{"compound": "BaLa2ZnS5", "space_group": "I4/mcm", "system": "lanthanum-site zirconium", "method": "HSE06", "remark": "further charges may be stable", "transition level above valence band (+1/0) [eV]": 1.76, "transition level below conduction band (+1/0) [eV]": 0.57}
{"compound": "Sr5Bi2O2", "space_group": "P4/mmm", "system": "neutral O vacancy, O-rich", "method": "r²SCAN+rVV10", "unrelaxed formation energy [eV]": 6.77}
{"compound": "monoclinic HfO2", "system": "complex formed by hafnium-site tungsten and hafnium-site calcium", "method": "HSE06", "remark": "the host may rearrange around Ca_Hf–W_Hf(+2); the host may rearrange around Ca_Hf(0)", "binding energy (positive if they attract) (Ca_Hf(0) + W_Hf(+2) → Ca_Hf–W_Hf(+2)) [eV]": 0.27}
{"compound": "(001)-oriented Y3Rh surface", "space_group": "Pnma", "system": "outermost layer Rh, subsurface Y", "method": "r2SCAN", "surface energy [J/m2]": 1.17}
{"compound": "Ca2LaNbO6", "space_group": "R3", "system": "Zr on La's site", "method": "r²SCAN with HSE06 band edges", "remark": "further charges may be stable", "zero phonon line (hole capture at charge 0) [eV]": 4.32, "relaxation energy (hole capture at charge 0) [eV]": 0.97, "mean phonon energy (hole capture at charge 0) [meV]": 76, "lower bound on the Huang Rhys factor (hole capture at charge 0)": 12.8, "classical barrier to nonradiative capture (hole capture at charge 0) [eV]": 2.88, "emission peak if radiative (hole capture at charge 0) [eV]": 3.35}
{"compound": "CaTiGeO5", "space_group": "C2/c", "system": "vacant oxygen site, reduced coordinates (0, 0.07, 0.25), position 4e", "method": "r²SCAN with HSE06 band edges", "remark": "further charges may be stable; By its imaginary polar vibration the perfect crystal would distort at 0 K, and these numbers are for the undistorted form", "transition level above valence band (+2/+1) [eV]": 3.92, "transition level below conduction band (+2/+1) [eV]": 0.56}
{"compound": "Si", "system": "complex formed by a substitutional platinum impurity and a substitutional indium impurity", "method": "HSE06", "remark": "shallow levels aren't counted", "highest stable charge [e]": 1, "lowest stable charge [e]": -1}
{"compound": "(110)-oriented La3Si6N11 surface", "space_group": "P4bm", "system": "outermost layer half a plane of La, subsurface 2 N", "method": "r2SCAN", "computed gap at face [eV]": 1.50}
{"compound": "(110)-oriented Ba2BiIrO6 surface", "space_group": "P-1", "system": "outermost layer O, subsurface 2 Ba, from the bulk band edges", "method": "HSE06", "electron affinity [eV]": 1.64}
{"compound": "BaAg2S2", "space_group": "P-3m1", "system": "S vacancy", "method": "r²SCAN with HSE06 band edges", "remark": "further charges may be stable", "zero phonon line (electron capture at charge +1) [eV]": 1.27, "relaxation energy (electron capture at charge +1) [eV]": 0.63, "mean phonon energy (electron capture at charge +1) [meV]": 15, "lower bound on the Huang Rhys factor (electron capture at charge +1)": 41.7, "classical barrier to nonradiative capture (electron capture at charge +1) [eV]": 0.16, "emission peak if radiative (electron capture at charge +1) [eV]": 0.64}
{"compound": "CoRu7", "space_group": "P-6m2", "system": "dilute Mn solute", "method": "r2SCAN", "remark": "it replaces Co; with a chemical potential of 0.0 eV for the replaced atom", "heat of solution from its element [eV]": -0.52}
{"compound": "BaHgSe2", "space_group": "Pmc21", "system": "selenium-site fluorine, 2b site (0.5, 0.02, 0.28), under growth conditions most favorable to the defect", "method": "r²SCAN+rVV10 with HSE06 band edges", "formation energy with Fermi level at valence band top (charge +1) [eV]": 0.27, "formation energy with Fermi level at valence band top (charge 0) [eV]": 1.56, "formation energy with Fermi level at valence band top (charge -1) [eV]": 2.40}
{"compound": "LaAuGe0.25Sn0.75", "space_group": "P63mc", "system": "random alloy", "method": "r2SCAN", "energy of formation [eV/atom]": -0.95}
{"compound": "(101)-oriented Lu2MoO6 surface", "space_group": "I-42m", "system": "outermost layer LuO, subsurface O, from the bulk band edges", "method": "r2SCAN", "ionization energy [eV]": 7.05}
{"compound": "Cd(H2PO3)2·H2O", "space_group": "P-1", "method": "r²SCAN+rVV10", "volume [Å³/atom]": 10.1, "experiment": "volume 10.47 Å³/atom (diffraction)"}
{"compound": "(201)-oriented Pu2Pt2In surface", "space_group": "P4/mbm", "system": "outermost layer Pt, subsurface Pu", "method": "r2SCAN", "work function [eV]": 3.30}